formula	space group	case	experiment	theory	remark	result
Fe9Ga2Ge	I4/mmm	-	-	vdW-DF-cx	-	density of states within about 0.4 eV of the Fermi level 0.950 states/eV per atom; spin polarisation near the Fermi level -32.36 %; largest spin moment on one atom 2.446 μB
NbWTe4	-	sheet	-	GGA-PBE	-	work function 4.96 eV
Na4SnS4	P-421c	+1% uniaxial strain along [110]	unstrained Na4SnS4 (P-421c): a = 7.847, c = 6.958 Å (powder X-ray diffraction); unstrained Na4SnS4 (tetragonal, P-421c): density = 2.64 g/cm³ (directly measured)	GGA-PBE	-	lattice constant a 7.976 Å; lattice constant c 6.979 Å; density 2.536 g/cm³; mean distance to the nearest neighbour 2.602 Å; shortest distance from S to its first shell of neighbours 2.429 Å; longest distance from S to its first shell of neighbours 2.429 Å
Si7Ge3Sn4	R3m	-	-	r²SCAN+SOC	doubtful	density of states within about 0.4 eV of the Fermi level 0.093 states/eV per atom
Bi2Te3	-	free-standing 2D crystal	-	DFT-LDA	-	calculated band gap 0.94 eV
GaAlPSb	R3m	-2.25% isotropic strain within the (0001) plane	-	rSCAN	doubtful: the average over energy may be far from the value at the Fermi level itself, and can even change the other way	density of states within about 0.2 eV of the Fermi level 0.014 states/eV per atom
YSc2N3	Cmcm	[010] axis strained by -2.25%, remaining dimensions unchanged	-	HSE06 hybrid DFT	-	calculated smallest direct gap 1.524 eV
ZnIn2SnO6	R-3	-	-	GGA-PBE	-	electron effective mass 0.17 m_e